Computed values

Q: What does r2SCAN meta-GGA give for a (11-20) slab of L11 PtPd (R-3m) (film thickness 8.4 Å)?
A: The average DOS within approximately ±0.2 eV of the Fermi level is 1.891 states/eV per atom.

Task: estimate the r2SCAN meta-GGA result for the point defect Au_Ni (site 2 of 3) in Al2 Cu3 Ni3 (P-4m2) (site fraction 1/12).
Answer: energy of substitution 0.58 eV

Q: What does DFT (PBE) give for Al1 Li1 (R-3m) ((111) biaxial strain, ε_∥ = +2%)?
A: The average DOS within approximately ±0.4 eV of the Fermi level is 0.170 states/eV per atom.

Task: estimate the PW91 result for a (010) slab of Ge1 O4 Sn1 (P21/c) (film thickness 9.3 Å).
Answer: ionization energy 8.16 eV

Task: estimate the DFT (PBE) result for a sheet of WSSe (Cm) (2 layers) (remark: doubtful).
Answer: electron effective mass 0.73 m₀

Task: estimate the DFT (PBEsol) result for a (010) slab of Hf1 N3 Nb1 Zr1 (Imm2) (film thickness 4.5 Å).
Answer: nearest-neighbor distance averaged over all atoms 2.189 angstrom, extent of the slab's atomic coordinates along the surface normal 2.619 angstrom and minimum interatomic distance 2.121 angstrom

Task: estimate the DFT (PBEsol) result for As4 Ga3 In2 Sb1 (R3m).
Answer: E_form -0.20 eV atom⁻¹

Task: estimate the DFT-LDA result for Co2 Hf1 Mo1 Si2 (Pmn21).
Answer: volume per atom 12.8 Å³/atom

Task: estimate the PBE+D3(BJ) result for GeSiCSn (P3m1).
Answer: average DOS within approximately ±0.4 eV of the Fermi level 0.067 states/eV per atom

Task: estimate the DFT-LDA result for a two-dimensional structure of Mo1 Se1 Te1 (Pnma) (2-layer-thick film).
Answer: calculated E_gap 1.03 eV

Task: estimate the MACE-MPA-0+D3(BJ) (machine-learned potential) result for the point defect As_Se in S1 Se1 Si1 (Pban) (site fraction 1/16) (remark: doubtful: it relaxed to a cell whose proportions differ from the given one's by over 8%).
Answer: energy of substitution 1.39 eV

Q: What does DFT (PBEsol) give for F1 K1 (Fm-3m)?
A: The volume per atom is 18.5 Å³/atom.
In experiments on F1 K1 (Fm-3m), the volume is 19.11 Å³/atom (diffraction).

Task: estimate the DFT (PBE) result for the point defect V_As (q = 0) (site 4 of 6) in Al1 As6 Ga4 Sc1 (Cm) (36-atom host supercell).
Answer: mean radial displacement of the defect's first coordination shell (positive outward) -0.405 angstrom and maximum host-atom displacement Δr_max 0.471 angstrom

Q: What does DFT (PBEsol) give for a (11-20) slab of C4 Pb1 Si3 (P3m1) (film thickness 8.1 Å)?
A: The nearest-neighbor distance averaged over all atoms is 1.852 angstrom, the extent of the slab's atomic coordinates along the surface normal is 8.427 angstrom and the minimum interatomic distance is 1.415 angstrom.

Q: What does DFT (PBE) give for the point defect V_Si (q = 0) (site 4 of 5) in Ge1 Si1 (Imm2) (Ge-rich limit, 50-atom supercell)?
A: The defect formation energy is 3.11 eV.

Task: estimate the DFT (PBE) result for the point defect Te_Cl (site 2 of 3) in Cl5 K4 Na1 (R-3m) (site fraction 1/15).
Answer: cell length a 4.423 angstrom, lattice constant c 55.35 angstrom, ⟨d⟩ from the doped site to its 6 NNs 3.417 angstrom and volume change per atom 3.162 %